| Crystal | Space group | System | experiment | Functional | Remark | Ionization potential [eV] |
|---|---|---|---|---|---|---|
| CsGaS2-mC16 | - | (001)-oriented surface, 5.5-Å-thick slab | - | PBE+D3(BJ) | - | 4.9 |
| YAlO3 | R-3c | (11-20)-oriented surface, 5.3-Å-thick slab | - | RPBE | - | 6.0 |
| InAl3N4 | Cm | (010) surface, 4.8 Å film | - | PBEsol | - | 5.3 |
| HfO2 | P42/nmc | (100) surface, 5.3 Å film | - | RPBE | - | 4.4 |
| PtS2 | Pa-3 | (111)-oriented surface, 10.1-Å-thick slab | - | LDA | - | 6.1 |
| Al2O3 | Pbcn | (100) surface, 14.2 Å film | - | PBE | - | 6.1 |
| WMo2S6 | - | sheet | - | PBEsol | - | 5.9 |
| ordered Zr0.5Ti0.5PCl | - | Ga substitutional on Ti in a sheet, 1 of 6 replaced | - | HSEsol | doubtful | 6.6 |
| ordered Al0.5Ga0.5Cl3 | - | Pb substitutional on Ga in a sheet, 1 of 4 replaced | - | r2SCAN | - | 7.0 |
| MgAgAs-type TiPtGe | - | (110)-oriented surface, 8.4-Å-thick slab | - | PBEsol | - | 4.3 |
| ordered CdS0.75Se0.25 | Cm | (010)-oriented surface, 8.5-Å-thick slab | - | PBE | - | 6.0 |
| β-Si3N4 | - | (0001)-oriented surface, 7.3-Å-thick slab | - | PBE0@PBE | - | 7.1 |
| ordered GaP0.5As0.5 | P3m1 | (11-20)-oriented surface, 7.8-Å-thick slab | - | PBE+D4 | - | 5.3 |
| HfSiC2 | R3m | (11-20)-oriented surface, 9.8-Å-thick slab | - | PBEsol | - | 3.8 |
| TiBrCl | P4/nmm | (100)-oriented surface, 11.5-Å-thick slab | - | PBE | - | 4.4 |
| AlAs | - | (110) film, ~14 Å thick, outermost As replaced by P | - | PBEsol | - | 5.4 |
| Ge5S7Se3 | - | sheet | - | PBE | doubtful | 5.8 |
| B2PSb | P3m1 | (11-20) surface, 8.7 Å film | - | revPBE | - | 4.8 |
| ZB InP | - | (110)-oriented surface, 8.4-Å-thick slab | ionisation energy = 5.85 eV ((110) face, photoemission) | r2SCAN | - | 5.5 |
| monoclinic Li2ZrO3 | - | (010)-oriented surface, 13.6-Å-thick slab | - | r2SCAN | - | 5.6 |
| ZnSnO3 | C2/m | (100)-oriented surface, 12.6-Å-thick slab | - | RPBE | - | 6.0 |
| Mo2SSe3 | P2/m | sheet, 2 layers | - | r2SCAN+D3(BJ) | - | 5.1 |
| MgIn2Se4 | R-3m | sheet, layer count 1 | - | r2SCAN | - | 5.6 |
| ZnWO4 | P2/c | (001) surface, 5.0 Å film | - | HSE06@PBE | - | 9.1 |